With SevenNet-l3i5 (machine-learned potential), we obtain for rock-salt HfN [Fm-3m, #225] a mean atomic volume of 12 Å³ per atom. Measurements on it find a volume of 11.53 Å³/atom (diffraction).
Calculations on cubic Pb2FeTaO6 [Fm-3m, #225] (at 4 GPa) with r²SCAN yield a highest spin moment of any atom of 4.143 μB. Measurements on Pb2FeTaO6 (alloy, R3m) at ambient pressure find an ordered moment of 3.08 μB (for Fe, 10 K, neutron powder diffraction).
Calculations on AgLiSb2F12 [R-3m] with GGA-PBEsol yield an electron band mass of 0.71 m_e.
Calculations on Zn2As2O7 [C2/m] with r²SCAN yield an electron band mass of 0.30 m_e.
With HSE, we obtain for trigonal Nb3VSe8 [P3m1, #156] (+3.38% shear strain between [0001] and [1-100]) a magnetic moment per atom of 0.3 μB per atom.
Calculations on rhombohedral YCdInO4 [R3m, #160] (at 7.5 GPa) with HSEsol yield a theoretical E_gap of 2.5 eV.
Calculations on LiCaP [P-62m] with AM05 yield an incompressibility of 52 GPa.
Calculations on 2H-WSSe with PBE+D3(BJ) yield an E_f of -0.7 eV/atom.
With HSE06@PBE, we obtain for tetragonal Ta2O5 [I4/mmm, #139] (at 10 GPa) a theoretical direct gap Eg,dir of 3.673 eV. When Ta2O5 (Amm2) at ambient pressure is measured, the band gap is 4.0 eV (powder, diffuse reflectance).
With GW (G0W0@PBEsol), we obtain for trigonal MgAl2SiO6 [P-3m1, #164] (+1.5% biaxial strain in the (0001) plane) a theoretical direct gap Eg,dir of 3.540 eV.
Calculations on cubic Na2CdGe [F-43m, #216] with GGA-PBE yield a mean atomic volume of 22 Å³ per atom.
Calculations on trigonal Na2Ga2Se3Te [P3m1, #156] (on the lattice of In2Ga2Se3Te) with r2SCAN+D3(BJ) yield a D(E) averaged from about 0.4 eV below to about 0.4 eV above EF of 0.585 states/eV per atom.